Calculated properties

| Compound | Symmetry | System | Method | Remark | Result | experiment |
|---|---|---|---|---|---|---|
| tetragonal NbRu$_{2}$Al(110) surface | P4/mmm, No. 123 | 4.4 Å film | GGA-PBE | - | work function Φ 4.6 eV | - |
| Ta3Ge2Si4 | C2 | (001) surface, 13.3 Å film | r2SCAN+rVV10 | doubtful: it includes the strain energy of another functional's geometry | surface energy per unit area 2.4 J/m² | - |
| LuGaO3 | R3c | - | PBE0 | - | computed band-gap energy 5.5 eV | - |
| LiPdO6Cl | P312 | - | GGA-PBE | - | computed maximum gap around the Fermi energy 1.336 eV; computed ε(lowest unoccupied) − ε(highest occupied) 1.336 eV | - |
| monoclinic TiTaGe$_{2}$Si$_{2}$(100) surface | C2, No. 5 | 8.5 Å film | GGA-PBEsol | - | work function Φ 4.3 eV | - |
| rock-salt lanthanum antimonide(110) surface | Fm$\bar{3}$m, No. 225 | 9.1 Å film | GGA-PBEsol | - | mean NN distance 3.134 Å; z$_{max}$ − z$_{min}$ of the slab's atomic positions 6.882 Å; shortest nearest-neighbor distance 3.100 Å | - |
| PtPdSi2 | Pmn21 | - | LDA | - | length of lattice vector a 3.515 Å; b-axis length 5.557 Å; lattice constant c 5.962 Å | - |
| orthorhombic Co$_{3}$Pd | Imm2, No. 44 | - | MEAM (force field) | without LO-TO splitting | highest Γ-point phonon frequency 327 1/cm | - |
| trigonal TiW$_{3}$Al$_{2}$C$_{2}$ | P3m1, No. 156 | - | r²SCAN | - | electronic DOS in a window of about ±0.2 eV centered on the Fermi energy 0.395 states/eV per atom | - |
| orthorhombic ordered W$_{0.5}$Mo$_{0.5}$(010) surface | Cmmm, No. 65 | 13.5 Å film | GGA-PBE | - | surface energy per unit area 3.0 J/m² | - |
| Ba2Sr2HfZr3O12 | P-1 | - | MACE-MPA-0+D3(BJ) (machine-learned potential) | - | cell volume per atom 15 Å3/atom | - |
| WSSe | R3m | - | LDA | - | computed direct band gap 1.875 eV | WSSe (alloy, P63/mmc): optical gap = 1.77 eV (1 layer, micro-photoluminescence peak) |
| tetragonal ScVMnCo | P4mm, No. 99 | - | GGA-PBEsol | - | cell volume per atom 13 Å3/atom | - |
| orthorhombic IrCo$_{5}$(010) surface | Cmmm, No. 65 | 21.0 Å film | GGA-PBEsol | - | work function Φ 4.7 eV | - |
| monoclinic ordered Sn$_{0.5}$Ge$_{0.5}$Se$_{0.25}$Te$_{0.75}$(010) surface | Cm, No. 8 | 4.3 Å film | HSE06@PBE | - | computed direct band gap 1.284 eV | - |
| rhombohedral sodium niobate | R3c, No. 161 | Li replacing Na ($\mathrm{Li_{Na}}$), 1 in 8 | PET-MAD-S 1.6 (machine-learned potential) | - | substitutional energy 0.0 eV | - |